Calculations on ZnGeF6 (R-3) with HSE06 yield a computed least direct gap of 7.31 eV.

With HSE06, we obtain for BaLa3MgAlO8 (Amm2) a computed least direct gap of 4.13 eV and a computed band gap with spin-orbit coupling of 3.99 eV.

Calculations on LuYO3 (Pnma) with r2SCAN yield a computed least direct gap of 4.97 eV.

Calculations on Ge3SiTe4 (Pmn2_1) with HSE06 yield a computed least direct gap of 0.50 eV.

Calculations on Ag2MgGeS4 (I-4) with HSE06 yield a computed least direct gap of 2.43 eV.

With HSE06, we obtain for ScGaO3 (P63cm) a computed least direct gap of 5.07 eV, a density of 4.98 g/cm³ and an energy above competing phases of 3 meV/atom.

Calculations on Sc6ReO12 (R-3) with HSE06 yield a computed least direct gap of 1.77 eV.

Calculations on CaPbCl4 (C2/m) with HSE06 yield a computed least direct gap of 4.74 eV.

With HSE06, we obtain for rock-salt CaSe (Fm-3m) a computed least direct gap of 4.03 eV. As measured, it has a smallest direct gap of 4.9 eV.

With HSE06, we obtain for scheelite-type SrMoO4 (I4_1/a) a computed least direct gap of 5.41 eV, a computed band gap with spin-orbit coupling of 5.41 eV, a density of 4.65 g/cm³ and an energy above competing phases of -267 meV/atom. When it is measured, the density is 4.662 g/cm³ (scheelite).

Calculations on GdMnO4 (I4_1/amd) with HSE06 yield a computed least direct gap of 3.31 eV.

With HSE06, we obtain for CaZnOS (P6_3mc) a computed least direct gap of 3.96 eV, a density of 3.65 g/cm³ and an energy above competing phases of 3 meV/atom. In experiments on it, the band gap is 3.7 eV (hexagonal) and the density is 3.66 g/cm³ (hexagonal, calculated from lattice parameters).

With HSE06, we obtain for BaAu2S2 (I4_1/amd) a computed least direct gap of 2.49 eV and a computed band gap with spin-orbit coupling of 2.35 eV. Measurements on BaAu2S2 (I41/amd) find a band gap of 2.49 eV and an optical gap of 2.49 eV (at an unstated temperature).

Calculations on chalcopyrite ZnSnP2 (I-42d) with r2SCAN yield a computed least direct gap of 1.25 eV. Measurements on it find a band gap of 1.66 eV (298 K, direct).

Calculations on InGaN2 (I-42d) with HSE06 yield a computed least direct gap of 1.53 eV, a computed band gap with spin-orbit coupling of 1.53 eV, a density of 6.65 g/cm³ and an energy above competing phases of 73 meV/atom. In the lab, In0.5Ga0.5N (alloy, wurtzite, P63mc) shows a band gap of 1.75 eV (film, 295 K, optical absorption).

Calculations on CuGe2N3 (Cmc2_1) with r2SCAN yield a computed least direct gap of 0.36 eV.

With HSE06, we obtain for K2NiF4-type Ca2SiO4 (I4/mmm) a computed least direct gap of 6.95 eV.

Calculations on Ag2HgGeSe3S (Pmn2_1) with HSE06 yield a computed least direct gap of 0.83 eV and a computed band gap with spin-orbit coupling of 0.80 eV.

With r2SCANh, we obtain for Zn2Ta2O7 (C2/m) (no spin) a computed least direct gap of 4.90 eV and a density of 6.83 g/cm³.

With HSE06, we obtain for orthorhombic perovskite SmScO3 (remark: 4f levels left out) a computed least direct gap of 6.23 eV and a computed band gap with spin-orbit coupling of 6.22 eV. Experimentally, SmScO3 (Pnma) has a band gap of 5.55 eV (film, ellipsometry) and an optical gap of 5.55 eV (from extrapolating the direct absorption edge, at an unstated temperature, by spectroscopic ellipsometry, on a film).

With HSE06, we obtain for BaGa2Ge2O8 (C2/c) a computed least direct gap of 5.34 eV.

With HSE06, we obtain for monazite-type NdAsO4 (remark: 4f levels left out) a computed least direct gap of 6.30 eV.

With HSE06+D3, we obtain for NbMo7F48 (Immm) a computed least direct gap of 1.02 eV, a density of 2.72 g/cm³ and an energy above competing phases of 60 meV/atom.

Calculations on LiTaO3 (Pnma) with HSE06 yield a computed least direct gap of 4.27 eV and a computed band gap with spin-orbit coupling of 4.27 eV. As measured, LiTaO3 (R3c) has a smallest direct gap of 4.9 eV (298 K) and a band gap of 4.7 eV.